DFT results

Formula, Space group, System, experiment, Functional, Remark, Result
Mg9In2Sn, "P4/mmm, #123", "neutral N_i, 24-atom supercell, referenced to the pure elements", -, DFT (r2SCAN), doubtful, defect formation enthalpy ΔH_f -2.00 eV
Sr2Sb2Te (101) surface, "I4/mmm, #139", 4.2 Å thin film, -, hybrid DFT (HSE06), -, conduction band minimum below the vacuum level 2.66 eV
Mg4Zr5 (100) surface, "I4/mmm, #139", 18.8 Å thin film, -, HSE12s, doubtful: it includes the strain energy of another functional's geometry, surface energy per unit area 1.55 J/m2
cesium lithium molybdate, "P6_3, #173", -, "CsLiMoO4 (F-43m): optical gap = 4.2 eV (single crystal, optical absorption edge)", DD-r2SCANH, -, calculated energy band gap 8.56 eV
Ta7Mo, I4/mmm, -, -, DFT (PBEsol), -, lowest optical phonon frequency at Γ (imaginary shown as negative) 102.3 1/cm
copper disulfide (11-20) surface, "R-3m, #166", 12.7 Å thin film, -, vdW-DF-C09, doubtful: it includes the strain energy of another functional's geometry, surface energy per unit area 0.81 J/m2
Ca2ScBiO6 (010) surface, "P2_1/c, #14", 5.8 Å thin film, -, SevenNet-l3i5+D3(BJ) (machine-learned potential), -, surface energy per unit area 1.39 J/m2
Ta3In, -, "(110)-oriented film, thickness t ≈ 7 Å", -, DFT (r2SCAN), -, vacuum work function 4.74 eV
VAl12, "Im-3, #204", -, -, hybrid DFT (HSE06), doubtful: it includes the strain energy of another functional's geometry, ΔE_f -0.09 eV/atom
Ta2WRu9, P4/mmm, "neutral W-on-Ru antisite (site 1 of 4), 48-atom cell, from the pure elements", -, r2SCAN+SOC, doubtful: it includes the strain energy of another functional's geometry, defect formation enthalpy ΔH_f 0.71 eV
Ge2SeTe (11-20) surface, "R3m, #160", 4.1 Å thin film, -, hybrid DFT (HSE06), -, ionization potential 5.28 eV
Ag2In6Sn, "Cm, #8", -, -, mBEEF, -, DOS within ~0.4 eV of E_F 0.397 states/eV per atom